Computed values

Formula	Space group	Case	Functional	Remark	Result	lab value
monoclinic HfO2	P21/c, #14	-	r2SCAN	-	lattice constant a 5.091 Å; cell length b 5.160 Å; unit cell dimension c 5.267 Å	a = 5.117, b = 5.175, c = 5.291 Å (on the paper's own axes)
monoclinic ScYLa2O6	Pm, #6	-	PBE	doubtful	orientationally averaged effective hole mass (harmonic average) 2.668 mₑ	-
MoFe3	P63/mmc	neutral Mo-on-Fe antisite, 24-atom cell, Mo-rich	r2SCAN	doubtful: it includes the strain energy of another functional's geometry	defect formation enthalpy ΔH_f 1.87 eV	-
orthorhombic AuLa	Cmcm, #63	neutral B at an interstitial site, biaxial ε_∥ = -0.5% on (001), 24 atoms/cell	PBEsol	-	largest displacement magnitude among host-lattice atoms 0.173 Å	-
tetragonal Ni2LuB2C (1 0 0)	I4/mmm, #139	5.2 Å thick film	PBE	-	density of electronic states g(E) within roughly 0.2 eV on either side of the Fermi level 0.551 states/eV per atom	-
CoCuAl	F-43m	-	PBEsol	-	lattice constant a 5.474 Å; D_calc 6.051 g/cc; mean NN distance 2.370 Å; minimum interatomic distance 2.370 Å	-
orthorhombic NbPS (0 0 1)	Immm, #71	18.0 Å thick film	PBE	-	mean NN distance 2.466 Å; height difference between the highest and lowest nuclei in the film 16.76 Å; minimum interatomic distance 2.251 Å	-
monoclinic PbSeO3	P21/m, #11	free-standing 2D crystal, thickness 1 layer	LDA	-	ΔE_f -0.88 eV atom⁻¹	-
wurtzite InN (10-10)	P63mc, #186	15.5 Å thick film	PBE	-	theoretical bandgap energy 0.17 eV	bulk InN (P63mc): band gap 0.7 eV (300 K, direct)
Al2NP	P3m1	Pb substituting for Al (3-fold site), 1 in 18	PBE	-	lattice constant a 3.520 Å; unit cell dimension c 5.875 Å; average distance from the dopant site to its 3 nearest neighbors 2.587 Å; relative change in mean atomic volume 3.356 %	-
1T'-MoTe2	-	-	LDA (VWN)	-	density of electronic states g(E) within roughly 0.4 eV on either side of the Fermi level 0.376 states/eV per atom	-
MnP-type RuP (1 0 0)	-	8.2 Å thick film	PBE	doubtful: it includes the strain energy of another functional's geometry	surface energy σ 2.25 J/m²	-
ScInGaN3	P3m1	Al substituting for Ga, 1 in 4	SevenNet-0 (machine-learned potential)	-	substitution energy E_sub -1.89 eV	-
MgHf2O5	Cmcm	(001) surface, 5.2 Å film	HSE06@PBE	-	ionization potential 6.69 eV	-
rutile SnO2 (1 0 0)	-	4.8 Å thick film	PBEsol	-	E_vac − E_CBM 6.25 eV	SnO2 (P42/mnm): electron affinity 4.3 eV
BiFe2AlO6	R3	neutral Al vacancy, 40-atom cell, from the pure elements	PBE	doubtful	defect formation enthalpy ΔH_f 6.68 eV	-
cubic ordered Ba0.5Sr0.5HfO3	Fm-3m, #225	-	PBE	-	bulk modulus 162 GPa	-
hexagonal Fe2Se3O9	P63/m, #176	neutral O interstitial, simulation box of 28 atoms	r2SCAN	not the ground state	total magnetization of the cell 20 μ_B; highest spin moment of any atom 4.113 μ_B	-
monoclinic ordered Ge0.1875Si0.8125	Cm, #8	neutral Ge-site vacancy (site 3 of 3), simulation box of 32 atoms	PBE	-	mean outward displacement of first-shell atoms from the defect site -0.246 Å; largest displacement magnitude among host-lattice atoms 0.321 Å	-
trigonal ordered In0.5Al0.5P0.5Sb0.5 (11-20)	P3m1, #156	4.3 Å thick film	WC	-	E_vac − E_CBM 3.87 eV	-
chalcopyrite AgAlSe2	I-42d	(110) surface, 6.3 Å film	LDA	-	ionization potential 5.88 eV	-
rock-salt CsCl	Fm-3m	(110) surface, 9.7 Å film	MS2	doubtful: it includes the strain energy of another functional's geometry	surface energy σ 0.20 J/m²	-
monoclinic SnVSe4	C2/m, #12	free-standing 2D crystal, thickness 1 layer	r2SCAN+rVV10	-	density of electronic states g(E) within roughly 0.2 eV on either side of the Fermi level 0.395 states/eV per atom; highest spin moment of any atom 1.364 μ_B	-
monoclinic Bi3SbTe6	Pm, #6	free-standing 2D crystal, thickness 1 layer	PBE+D3(BJ)	-	ionization potential 5.20 eV	-
GaAl4As5	R3m	(11-20) surface, 8.1 Å film	PBE	-	surface energy σ 0.67 J/m²	-
marcasite-type NiSb2 (0 1 0)	-	12.6 Å thick film	PBEsol	-	mean NN distance 2.489 Å; height difference between the highest and lowest nuclei in the film 11.24 Å; minimum interatomic distance 2.447 Å	-
Cd2HgS2Se	P3m1	(11-20) surface, 6.4 Å film	HSE06@PBE	-	E_vac − E_CBM 4.23 eV	-
hexagonal WO2	P63/mmc, #194	-	PBE0@PBE	-	theoretical bandgap energy 2.44 eV	-
monoclinic Ge2Sc2Te5	Cm, #8	-	PBE	-	lattice constant a 13.31 Å; cell length b 5.942 Å; unit cell dimension c 9.423 Å; D_calc 5.461 g/cc; mean NN distance 2.842 Å; interaxial angle β in the conventional cell 134.6 degrees	-
PrOCl	P4/nmm	-	LDA	-	ΔE_f -3.29 eV atom⁻¹	formation enthalpy -242 kcal/mol (298 K)
BiSbSeTe2	-	neutral Sb-site vacancy (next to 2 Se and 4 Te) in a sheet, simulation box of 20 atoms	LDA	doubtful	total magnetization of the cell 0.346 μ_B; highest spin moment of any atom 0.104 μ_B	-
orthorhombic CrOCl	Pmmn, #59	free-standing 2D crystal, layer count 2	PBE	-	m_e* 1.03 mₑ	-